Simulation summary

Na2TaVS4 [P-6, no. 174] by DFT (PBEsol) => formation energy per atom -1.19 eV per atom
GdAgO2 [P63/mmc] by HSE06 hybrid DFT => maximum local spin moment 6.837 μB
NaAgC2N2 [R-3m, no. 166] by r2SCAN meta-GGA => formation energy per atom -0.07 eV per atom
B5PAs3Sb [R3m, no. 160], +1% equibiaxial strain in (0001) by DFT (PBEsol) => CBM effective mass 0.33 m0
NaBaVF6 [P312, no. 149], under biaxial strain of +1% in the (0001) plane, other dimensions fixed by HSE06 hybrid DFT => theoretical bandgap energy 3.73 eV
In7GaAs4Bi4 [Pm], +0.5% uniaxial strain along [010] by DFT (PBEsol) => V/N 32.1 Å3/atom
Nb2MnFeIr2Al2 [P-4m2], +1.5% biaxial strain in the (001) plane, other dimensions held by MACE-MPA-0 (machine-learned potential) => strain energy per atom 7.621 meV per atom, mean in-plane stress (negative in compression) 5.360 GPa
C4Cl3CoO4Ge [R3, no. 146] by r²SCAN+D3(BJ) => lattice constant a 9.833 Å, c 8.884 Å, density 2.343 g/cm^3, average nearest-neighbour interatomic distance 1.501 Å, shortest Cl–neighbor distance in the first coordination shell 2.160 Å, distance from Cl to its farthest first-shell neighbor 2.160 Å
Cd2WNbN4 [P-6m2, no. 187], at 10 gigapascals by TPSS => average DOS within approximately ±0.2 eV of the Fermi level 0.347 states/eV per atom
Cd2SnGeP4 [Aem2, no. 39] by DFT (PBEsol) => density 4.731 g/cm^3, average nearest-neighbour interatomic distance 2.394 Å, lattice constant a 8.195 Å, lattice constant b 8.193 Å, c 11.29 Å
KBiSSe [R3m, no. 160], ordering with R3m symmetry, 50% of pairs unlike by PET-OMAD-S+D3(BJ) (machine-learned potential) => elastic stiffness constant C44 32.17 GPa, highest zone-center phonon frequency of the computed cell 231.6 cm^-1, energy relative to the R3m ordering with 33% unlike pairs 0.115 meV per atom, Voigt-Reuss-Hill Poisson ratio ν_VRH 0.255, longitudinal wave speed c_L in a polycrystal 3.644 km/s, aggregate shear-wave velocity V_S 2.089 km/s
PtMo2Se4Te2 [P-6m2] by PBEsol+SOC => average DOS within approximately ±0.2 eV of the Fermi level 0.243 states/eV per atom
Fe4CoPdAu2 [I4/mmm, no. 139] by DFT (PBEsol) => density 12.31 g/cm^3, average nearest-neighbour interatomic distance 2.576 Å, lattice constant a 3.753 Å, c 14.99 Å, average of the 12 shortest interatomic distances from the Au site 2.723 Å
Nb5Mo4Fe [P4/mmm, no. 123] by MS-PBEl => average DOS within approximately ±0.2 eV of the Fermi level 0.660 states/eV per atom, spin polarization ratio near the Fermi energy 8.34 %, maximum local spin moment 1.472 μB
MnFe5Al4 [P4/mmm, no. 123] by SevenNet-l3i5 (machine-learned potential) (remark: without LO-TO splitting) => highest phonon wavenumber at q = 0 (without LO–TO splitting) 342 cm^-1
Sc3In2Ga2N7 [R3m, no. 160] by DFT (PBEsol) => V/N 11.1 Å3/atom
Pb4SnS4Te [I4mm, no. 107], [100] axis strained uniaxially by +1% by r2SCAN meta-GGA => CBM effective mass 0.22 m0
LaPtGaO6 [P312, no. 149] by MACE-MPA-0 (machine-learned potential) (remark: without LO-TO splitting) => highest phonon wavenumber at q = 0 (without LO–TO splitting) 614 cm^-1
Ta3Co7MoAl [P3m1, no. 156] by r2SCAN meta-GGA (remark: doubtful) => formation energy per atom -0.11 eV per atom
Ba2SiTeSe3 [P21/m] by SevenNet-l3i5+D3(BJ) (machine-learned potential) => lowest zone-centre optic mode frequency (negative when imaginary) 34.00 cm^-1
ReRuIr4 [P2/m, no. 10] by PET-OMat-S (machine-learned potential) => Voigt–Reuss–Hill shear modulus 198.0 GPa, isotropic Young's modulus in the Voigt–Reuss–Hill (VRH) scheme 493.4 GPa, Voigt-Reuss-Hill Poisson ratio ν_VRH 0.246, longitudinal wave speed c_L in a polycrystal 5.392 km/s, aggregate shear-wave velocity V_S 3.130 km/s, Θ_D (elastic) 424.4 K
ZrPdAuTl [F-43m, no. 216] by HSE06 hybrid DFT => theoretical bandgap energy 0.00 eV
Ag8Co [I4/mmm] by DFT (PBEsol) (remark: not the ground state) => formation energy per atom 0.17 eV per atom
Pb3HfTiMnO9 [P3m1, no. 156] by DFT-LDA => magnetization M 0.20 Bohr magnetons per atom
Cs2CdClI3 [Immm, no. 71] by r2SCAN meta-GGA (remark: doubtful) => hole effective mass m_h* harmonically averaged over directions 1.473 m0
NbMnRuGa [F-43m, no. 216], -1.5% equibiaxial strain in (001) by MACE-MPA-0 (machine-learned potential) => V/N 14.3 Å3/atom
RbNaTa2O6 [Amm2, no. 38] by DFT (PBEsol) (remark: doubtful) => average nearest-neighbour interatomic distance 2.142 Å
TiPd5Si [P4/mmm, no. 123] by PBEsol+DMFT => largest local d moment surviving at long times in the paramagnet 0.298 μB, maximum short-time (τ = 0) d-shell moment 1.599 μB, ratio of the quasiparticle effective mass to the band mass 1.260
TiMnTe8 [P422, no. 89] by mTASK (remark: doubtful) => spin polarization ratio near the Fermi energy 22.63 %
Al8P5As3 [Amm2] by HSE06 hybrid DFT => longitudinal wave speed c_L in a polycrystal 7.193 km/s, aggregate shear-wave velocity V_S 4.094 km/s, Θ_D (elastic) 488.1 K
PbMgAsO4F [C2/c, no. 15], lattice fixed to that of CaMgAsO4F by HSE06 hybrid DFT => average nearest-neighbour interatomic distance 1.824 Å, average of the 7 shortest interatomic distances from the Pb site 2.541 Å
CuPt-ordered Ga2PAs [R3m], at 2 GPa by DFT-LDA => theoretical bandgap energy 1.06 eV; vs experimental value: Ga2PAs (alloy, F-43m) at ambient pressure: band gap 2.0 eV (300 K)